{"formula": "trigonal ScAl₃N₄", "sg": "P3m1", "case": "+0.5% isotropic strain within the (0001) plane", "xc": "r2SCAN+rVV10", "cell volume per atom [A^3/atom]": 11.4}
{"formula": "trigonal RbK₅P₂", "sg": "P3m1", "case": "+1.5% isotropic strain within the (0001) plane", "xc": "Hartree-Fock", "cell volume per atom [A^3/atom]": 40.7}
{"formula": "ZrTaMo2Ge2", "sg": "P4mm", "xc": "r2SCAN-L", "cell volume per atom [A^3/atom]": 17.0}
{"formula": "monoclinic CsRbLiSb", "sg": "P2₁/m", "xc": "r2SCAN", "cell volume per atom [A^3/atom]": 41.4}
{"formula": "Ca6MgCd3Al2", "sg": "I4mm", "xc": "PET-MAD-S 1.6 (machine-learned potential)", "cell volume per atom [A^3/atom]": 27.5}
{"formula": "trigonal KAgPbF₆", "sg": "P312", "xc": "PBEsol", "cell volume per atom [A^3/atom]": 19.1}
{"formula": "monoclinic Cs₂TlInTe₂", "sg": "Pm", "case": "superlattice, 2/2 stacking", "xc": "PBEsol", "cell volume per atom [A^3/atom]": 43.4}
{"formula": "rhombohedral In₆WO₁₂", "sg": "R3̄", "lab value": "volume = 12.19 Å³/atom (diffraction)", "xc": "SevenNet-0 (machine-learned potential)", "cell volume per atom [A^3/atom]": 12.9}
{"formula": "cubic Sr₃CaO₄", "sg": "Pm3̄m", "case": "[001] axis strained uniaxially by -1%", "xc": "r2SCAN", "cell volume per atom [A^3/atom]": 16.4}
{"formula": "monoclinic Cu₂SnSTeSe", "sg": "P2₁", "xc": "PBE0-1/3+SOC", "cell volume per atom [A^3/atom]": 24.0}
{"formula": "Sc2InAlN4", "sg": "Cmmm", "xc": "SevenNet-0 (machine-learned potential)", "cell volume per atom [A^3/atom]": 11.1}
{"formula": "tetragonal Rb₄TeSe", "sg": "P4/mmm", "xc": "r2SCAN+D4", "cell volume per atom [A^3/atom]": 47.2}
{"formula": "rhombohedral Na₂InRhCl₆", "sg": "R3", "xc": "r2SCAN+D3(BJ)", "cell volume per atom [A^3/atom]": 24.4}
{"formula": "monoclinic Cu₂ZnY₂Se₅", "sg": "Cm", "xc": "r2SCANh", "remark": "doubtful: it relaxed to a cell whose proportions differ from the given one's by over 8%", "cell volume per atom [A^3/atom]": 25.9}
{"formula": "orthorhombic GaIn₄As₄N", "sg": "Imm2", "xc": "HSE06", "cell volume per atom [A^3/atom]": 24.3}
{"formula": "WC-type ZrS", "sg": "P-6m2", "lab value": "ZrS (P4/nmm): volume = 19.88 Å³/atom (diffraction)", "xc": "OFR2", "cell volume per atom [A^3/atom]": 17.6}